With r2SCAN-L, we obtain for ZnMg2N2 in I4/mmm a volume of 11.8 Å³ per atom.

Calculations on BeAl2SiN4 in I-42m with PET-OMat-S (machine-learned potential) yield a volume of 9.6 Å³ per atom.

With DFT-HSE06, we obtain for Ag2Au3 in C2/m a volume of 17.6 Å³ per atom.

In the lab, CoSi2 (Fm-3m) shows a volume of 12.87 Å³/atom (diffraction). Calculations on CoSi2 in P4/mmm with rVV10 yield a volume of 12.9 Å³ per atom.

Calculations on AlGa3N2AsSb in Pmm2 with DFT-PBEsol yield a volume of 17.1 Å³ per atom.

With AM05, we obtain for Al2Pt2Rh in C2/m a volume of 14.9 Å³ per atom.

With MACE-MPA-0 (machine-learned potential), we obtain for GaCd2AgSe2S2 in Fmm2 a volume of 26.1 Å³ per atom.

With PET-OMat-S (machine-learned potential), we obtain for Pd3W2Nb in P4/mmm a volume of 15.7 Å³ per atom.